{"formula": "diphosphorus trioxide (P2O3)", "sg": "R3m, no. 160", "xc": "DSH", "calculated minimum direct energy gap [eV]": 7.613}
{"formula": "tantala (Ta2O5)", "sg": "Pmma, no. 51", "xc": "PBEsol", "calculated minimum direct energy gap [eV]": 2.586, "measured": "Ta2O5 (Amm2): band gap 4.0 eV (powder, diffuse reflectance)"}
{"formula": "ordered SnS0.2Se0.6Te0.2", "sg": "I4mm, no. 107", "case": "-2% [001] uniaxial strain", "xc": "AM05", "remark": "doubtful: the gap is so narrow that the bands may be crossed or inverted", "calculated minimum direct energy gap [eV]": 0.145}
{"formula": "Ca3Sc2O6", "sg": "I4/mmm, no. 139", "case": "in the Sr3Sc2O6 lattice", "xc": "HSE06", "calculated minimum direct energy gap [eV]": 4.134}
{"formula": "ScHfTaO6", "sg": "P-31c, no. 163", "case": "(0001) biaxial strain, ε = -2.25%", "xc": "rev-vdW-DF2", "calculated minimum direct energy gap [eV]": 3.843}
{"formula": "Hg3Zn5S6Te2", "sg": "P3m1", "xc": "revPBE0", "calculated minimum direct energy gap [eV]": 1.296}
{"formula": "ordered Hg0.375Zn0.625S0.75Se0.25", "sg": "P3m1, no. 156", "case": "(0001) biaxial strain, ε = +1.6%", "xc": "r²SCANh", "calculated minimum direct energy gap [eV]": 0.846}
{"formula": "AlBN2", "sg": "P-6m2, no. 187", "xc": "GW (G0W0 from HSE06)", "calculated minimum direct energy gap [eV]": 4.712}
{"formula": "HfV3O6", "sg": "R-3", "case": "-0.8% biaxial strain in the (0001) plane", "xc": "PBEsol", "calculated minimum direct energy gap [eV]": 1.176}
{"formula": "ZnGa2S2TeSe", "sg": "P1, no. 1", "case": "+0.8% [001] uniaxial strain", "xc": "RS-DDH", "calculated minimum direct energy gap [eV]": 2.417, "50th-percentile optical transition energy [eV]": 6.004}
{"formula": "Si6H16O4P2", "sg": "P-1, no. 2", "xc": "HSE06+D3(BJ)", "calculated minimum direct energy gap [eV]": 4.713}
{"formula": "LiCoSe2", "sg": "R-3m, no. 166", "xc": "r2SCAN", "calculated minimum direct energy gap [eV]": 1.161}